{"compound": "PbSn3O4", "space_group": "Amm2", "method": "PBE+D3(BJ)", "a-axis length [Å]": 3.942, "lattice constant b [Å]": 7.625, "c lattice constant [Å]": 9.644, "calculated density [g/cm^3]": 7.188, "nearest-neighbor distance averaged over all atoms [Å]": 2.226, "average interlayer distance d [Å]": 4.822}
{"compound": "CoNiAg2Cu4", "space_group": "P4/nmm", "method": "DFT-PBEsol", "a-axis length [Å]": 3.749, "c lattice constant [Å]": 14.19, "calculated density [g/cm^3]": 9.787, "nearest-neighbor distance averaged over all atoms [Å]": 2.579, "average distance from Ni to its 12 nearest neighbors [Å]": 2.602}
{"compound": "ZnMg6S7", "space_group": "R-3m, rhombohedral", "system": "Al incorporated on the Mg sublattice (site 2 of 3), dopant: Al, 5.56%", "method": "DFT-PBEsol", "a-axis length [Å]": 3.649, "c lattice constant [Å]": 62.37, "average distance from the impurity site to the 6 nearest atoms [Å]": 2.492, "relative change in volume per atom [%]": -0.095}
{"compound": "Nb2W3C2N3", "space_group": "P3m1", "system": "Hf substituting for Nb (next to 6 C), 25% Hf", "method": "DFT-PBEsol", "a-axis length [Å]": 2.923, "c lattice constant [Å]": 14.26, "average distance from the impurity site to the 6 nearest atoms [Å]": 2.328, "relative change in volume per atom [%]": 0.893}
{"compound": "HfZrGe2S2", "space_group": "P4mm", "system": "Si substituting for Ge, 12.5% Si", "method": "DFT (r2SCAN)", "a-axis length [Å]": 3.611, "c lattice constant [Å]": 8.020, "average distance from the impurity site to the 8 nearest atoms [Å]": 2.676, "relative change in volume per atom [%]": -0.542}
{"compound": "SnTi2ZrS8", "space_group": "C2/m, monoclinic", "system": "Cl incorporated on the S sublattice (site 4 of 4), dopant: Cl, 6.25%", "method": "PBE+D3(BJ)", "a-axis length [Å]": 23.42, "lattice constant b [Å]": 3.508, "c lattice constant [Å]": 6.177, "average distance from the impurity site to the 3 nearest atoms [Å]": 2.684, "relative change in volume per atom [%]": 1.183}
{"compound": "TiSiO4", "space_group": "C2, monoclinic", "system": "Ta incorporated on the Ti sublattice, 1/6 substitution", "method": "DFT-PBEsol", "a-axis length [Å]": 9.198, "lattice constant b [Å]": 5.176, "c lattice constant [Å]": 9.201, "average distance from the impurity site to the 4 nearest atoms [Å]": 1.847, "relative change in volume per atom [%]": 0.652}
{"compound": "alpha-Co", "space_group": "P6_3/mmc, hexagonal", "method": "DFT-PBEsol", "a-axis length [Å]": 2.458, "c lattice constant [Å]": 3.967, "lab value": "a = 2.507, c = 4.069 Å (ε (hexagonal))"}
{"compound": "TeO3", "space_group": "R-3c", "method": "DFT-PBE", "a-axis length [Å]": 5.050, "c lattice constant [Å]": 13.23, "calculated density [g/cm^3]": 5.988, "nearest-neighbor distance averaged over all atoms [Å]": 1.952, "minimum nearest-neighbour distance [Å]": 1.952, "lab value": "a = 4.901, c = 13.03 Å (powder X-ray diffraction), density = 5.08 g/cm³ (288 to 298 K)"}
{"compound": "ordered Sn0.5Si0.5O2", "space_group": "Pmn2_1, orthorhombic", "method": "DFT-PBE", "a-axis length [Å]": 2.986, "lattice constant b [Å]": 9.184, "c lattice constant [Å]": 4.473, "calculated density [g/cm^3]": 5.707, "nearest-neighbor distance averaged over all atoms [Å]": 1.874, "minimum nearest-neighbour distance [Å]": 1.785}
{"compound": "TlSe-type InTe", "system": "Al incorporated on the In sublattice (4-fold site), dopant: Al, 25%", "method": "DFT (r2SCAN)", "a-axis length [Å]": 8.605, "c lattice constant [Å]": 7.000, "average distance from the impurity site to the 4 nearest atoms [Å]": 2.654, "relative change in volume per atom [%]": -2.831}
{"compound": "SrCa2F6", "system": "(110) film, about 10 Å thick ({111} on the underlying cubic axes)", "method": "DFT-PBE", "a-axis length [Å]": 6.904, "lattice constant b [Å]": 11.90, "nearest-neighbor distance averaged over all atoms [Å]": 2.400, "separation of the outermost nuclei along the surface normal [Å]": 8.159}
{"compound": "PrBa2SbO6", "space_group": "Fm-3m, cubic", "method": "DFT-PBEsol", "a-axis length [Å]": 8.550, "calculated density [g/cm^3]": 6.729, "nearest-neighbor distance averaged over all atoms [Å]": 2.241, "average distance from Ba to its 12 nearest neighbors [Å]": 3.026, "lab value": "a = 8.604 Å (295 K, powder X-ray diffraction), density = 6.676 g/cm³"}
{"compound": "Hf2Rb2O5", "space_group": "P4/mmm, tetragonal", "system": "Ba incorporated on the Rb sublattice (20-fold site), 1/8 substitution", "method": "DFT-PBE", "a-axis length [Å]": 4.094, "c lattice constant [Å]": 9.029, "average distance from the impurity site to the 20 nearest atoms [Å]": 3.209, "relative change in volume per atom [%]": 0.250}
{"compound": "Pt3SSe3Te2", "space_group": "P3m1", "system": "Sb substituting for Se (site 3 of 3), 1 in 12", "method": "PBE+D3(BJ)", "a-axis length [Å]": 3.855, "c lattice constant [Å]": 14.62, "average distance from the impurity site to the 3 nearest atoms [Å]": 2.652, "relative change in volume per atom [%]": 0.687}
{"compound": "AlInNSb", "space_group": "P3m1, trigonal", "method": "DFT-PBEsol", "a-axis length [Å]": 3.877, "c lattice constant [Å]": 6.566, "calculated density [g/cm^3]": 5.393, "nearest-neighbor distance averaged over all atoms [Å]": 2.157, "minimum nearest-neighbour distance [Å]": 1.863}